formula & space group & system & functional & remark & result & expt. \\
\hline
tetragonal MnFeNi$_2$(100) surface & I$\bar{4}$m2 & 7.1 Å thick layer & PBEsol & doubtful: it includes the strain energy of another functional's geometry & surface energy γ 2.79 J m-2 & - \\
NiCuSi & F-43m & (110) surface, 7.6 Å film & PBEsol & - & mean nearest-neighbor separation 2.294 angstrom; z$_{max}$ − z$_{min}$ of the slab's atomic positions 6.495 angstrom; closest atom–atom distance 2.252 angstrom & - \\
CuTiCrS4 & Imma & - & LDA & - & magnetic moment per atom 0.39 μB/atom & - \\
β-GaSe & P63/mmc & sheet, 1 layer & HSE06@PBE & - & ionization energy 6.33 eV & GaSe (P-6m2): ionisation energy 5.4 eV (ultraviolet photoemission in ultrahigh vacuum) \\
monoclinic CoNiSi$_2$(001) surface & P2$_1$ & 4.4 Å thick layer & revPBE & - & electron work function 4.52 eV & - \\
rhombohedral BiAsFeAlO$_6$ & R3 & - & PBEsol0 & - & maximum site-projected spin moment 4.239 μB & - \\
wurtzite CdTe(10$\bar{1}$0) surface & P6$_3$mc & 15.9 Å thick layer & LDA & doubtful: it includes the strain energy of another functional's geometry & surface energy γ 0.31 J m-2 & - \\
rhombohedral Pb$_3$SnSe$_4$ & R$\bar{3}$m & In-for-Pb substitution (site 2 of 2), 1 of 12 replaced & PBE & doubtful: the moment doesn't fit the electron count, so bands are partly filled on this k-mesh & total spin magnetic moment of the cell 0.640 μB; maximum site-projected spin moment 0.112 μB & - \\
cubic Cr(110) surface & Im$\bar{3}$m & 8.0 Å thick layer & PBEsol & doubtful & electron work function 4.98 eV & Cr (Im-3m): work function 4.6 eV (average value) \\
tetragonal LiFeAs & P4/nmm & Zn-for-Li substitution, 25% Zn doping & r2SCAN+rVV10 & - & DOS within ~0.4 eV of E$_F$ 0.538 states/eV per atom; near-E$_F$ spin polarization -16.81 %; total spin magnetic moment of the cell 8.906 μB; maximum site-projected spin moment 2.306 μB & - \\
hexagonal WTiMo2S8 & P-6m2 & neutral H at an interstitial site (H_i), 36-atom cell & r2SCAN+D3(BJ) & - & maximum host-atom displacement 0.080 angstrom & - \\
2H-WSSe & - & two-dimensional structure, 3-layer stack & r2SCAN+rVV10 & doubtful & ionization energy 5.86 eV & - \\
tetragonal HfZrGe$_2$O$_8$ & I$\bar{4}$m2 & - & PBE & - & electron effective mass 0.49 m0 & - \\
rhombohedral InTe & R3m & two-dimensional structure, layer count 1 & PBE0@PBE & - & electron affinity χ 3.29 eV & - \\
wurtzite CdS(11$\bar{2}$0) surface & - & 6.2 Å thick layer & HSE06@PBE & - & ionization energy 6.73 eV & CdS (P63mc): ionisation energy 7.26 eV (photoemission) \\
α-ZrSi & Pnma & - & r²SCAN & - & a-axis length 7.007 angstrom; b-axis length 3.794 angstrom; lattice parameter c 5.314 angstrom & a = 6.968, b = 3.778, c = 5.291 Å (diffraction, on the paper's own axes) \\
cubic ordered CsI$_{0.25}$Br$_{0.75}$ & Pm$\bar{3}$m & - & PBEsol & - & Debye temperature Θ$_D$ from the average sound velocity 107.5 K & - \\
tetragonal Li$_2$AuNiO$_4$(100) surface & I$\bar{4}$m2 & 8.6 Å thick layer & r²SCAN & - & electron work function 5.14 eV & - \\
Cd2SeTe & P3m1 & (11-20) surface, 6.8 Å film & optB88-vdW & - & calculated lowest direct bandgap 1.630 eV & - \\
trigonal Pt$_3$NiAl$_6$ & P3m1 & - & PBEsol & - & DOS within ~0.4 eV of E$_F$ 0.216 states/eV per atom & - \\
trigonal SrAlGeH(11$\bar{2}$0) surface & P3m1 & 8.5 Å thick layer & optB88-vdW & - & calculated energy band gap 0.56 eV & - \\
triclinic Hf$_2$SiGeO$_8$ & P$\bar{1}$ & - & PBE & - & electron effective mass 0.75 m0 & - \\
rhombohedral Ga$_2$Al$_2$SbAs$_3$(11$\bar{2}$0) surface & R3m & 8.3 Å thick layer & PBE & - & ionization energy 4.99 eV & - \\
Pb$_3$BiSb$_5$Te$_{12}$ & - & two-dimensional structure & PBE & doubtful: it includes the strain energy of another functional's geometry & ΔE$_{mix}$ vs. isostructural 2D PbBi$_2$Te$_4$ and 2D PbSb$_2$Te$_4$ -0.219 meV atom⁻¹ & - \\
Cu$_3$SnO$_4$ & - & two-dimensional structure & PBE+D3 & doubtful & electron work function 4.69 eV & - \\
rutile VO$_2$(100) surface & P4$_2$/mnm & 4.5 Å thick layer & LDA & - & DOS within ~0.2 eV of E$_F$ 0.928 states/eV per atom & - \\
rhombohedral CrBr$_3$ & R$\bar{3}$ & two-dimensional structure, 2-layer stack & vdW-DF2 & - & magnetic moment per atom 0.75 μB/atom & - \\
K5AuAsP & P63mc & - & PBEsol & - & hole effective mass (harmonic mean over directions) 2.550 m0; mixing enthalpy with respect to P63/mmc K$_5$AuAs$_2$ and P63/mmc K$_5$AuP$_2$ -0.330 meV atom⁻¹ & - \\
natisite-type Li$_2$TiGeO$_5$ & - & - & r²SCAN & doubtful: it includes the strain energy of another functional's geometry & ΔE$_f$ -2.54 eV per atom & - \\
rhombohedral Li$_2$TaNbO$_6$ & R$\bar{3}$ & - & PBEsol & - & hole effective mass (harmonic mean over directions) 1.764 m0; Hill shear modulus 99.41 GPa; E$_{VRH}$ 243.9 GPa; elastic modulus C$_{11}$ 270.3 GPa; elastic modulus C$_{12}$ 51.69 GPa & - \\
trigonal Li$_2$ZnSi$_3$(11$\bar{2}$0) surface & P3m1 & 4.1 Å thick layer & PBE & - & ionization energy 3.74 eV & - \\
cubic BaSrZrSnO$_6$ & F$\bar{4}$3m & - & PBE & - & bulk modulus B$_0$ 143 GPa & - \\